Computed values

FePtNiSi3 (Pmm2) was studied in PBEsol, where its calculated density equals 8.094 g/cm3, its average distance from each atom to its closest neighbor equals 2.326 angstrom, its lattice parameter a equals 3.773 angstrom, its cell parameter along the b axis equals 3.803 angstrom, its c-axis lattice parameter equals 5.631 angstrom and its ⟨d⟩ from the Fe site to its 8 NNs equals 2.352 angstrom.

Sn2TiO4 (P4_2/mbc) (ε_biax = +3% in the (001) plane) was studied in optPBE-vdW, where its computed bandgap equals 1.20 eV. When Sn2TiO4 (P42/mbc) is measured, the optical gap is 1.5 eV (roughly, the onset of the photovoltage, at an unstated temperature, by surface photovoltage spectroscopy, on a powder).

Within PBEsol, NbCo3Ge2 (P4/mmm) is found to have a heat of formation of -0.19 eV per atom.

Within OFR2, HfZrCN (P4mm) is found to have a DOS within ~0.2 eV of EF of 0.206 states/eV per atom.

TiMoReSe6 (P3m1) was studied in r²SCAN+rVV10, where its volume per atom equals 20.9 Å³/atom.

Within PBEsol+D3, Cd6S2Se3Te (Pm) is found to have an electron band mass of 0.06 m_e.

Within r²SCAN, Ga2Al2N3P (Cm) is found to have a lattice parameter a of 12.29 angstrom, a cell parameter along the b axis of 3.319 angstrom, a c-axis lattice parameter of 5.736 angstrom, a calculated density of 4.259 g/cm3, an average distance from each atom to its closest neighbor of 1.980 angstrom and an angle between the a and c axes of the conventional cell of 117.4 deg.

Within GAM, Sc3Li4Si4 (Immm) is found to have a volume per atom of 14.9 Å³/atom.

Within PET-MAD-S 1.6 (machine-learned potential), Zr3Ta3Ir2 (Pmm2) is found to have a B0 of 151 GPa.

OsCl4 (Cmmm) (ε_biax = -1% in the (001) plane) was studied in HSE06+D3, where its distance from chlorine to the furthest atom in its first coordination sphere equals 2.375 angstrom and its strain along the (001) plane normal equals 0.100 %.

Within PBEsol, In3GaAl2As6 (Cm) (-1.2% biaxial strain in the (001) plane) is found to have a computed bandgap of 0.40 eV.

K4HgP2 (R-3m) (ε_biax = +1% in the (11-20) plane) was studied in HSE06@PBE, where its computed direct band gap equals 1.595 eV.

Pt5NiPdSi2 (I-4m2) was studied in PET-OMat-S (machine-learned potential), where its heat of formation equals -0.37 eV per atom.

LiSnNO (Pmmn) was studied in PET-OMAD-S (machine-learned potential), where its shear modulus (VRH average) equals 69.74 GPa, its VRH-averaged elastic modulus E equals 171.2 GPa, its isotropic Poisson ratio (VRH) equals 0.228, its polycrystalline longitudinal elastic wave velocity vl equals 5.711 km s⁻¹, its isotropic aggregate VS equals 3.391 km s⁻¹ and its θD^el equals 508.1 K.

Within r²SCAN, ZnSnP14 (Pnma) (uniaxial [010] strain of +3%) is found to have a ΔE vs. the undeformed cell of 9.571 meV atom⁻¹ and a uniaxial stress σ (positive in tension) of 4.729 GPa.

Zr2V2CN3 (Cmmm) was studied in PBEsol+DMFT, where its computed bandgap equals 0.00 eV.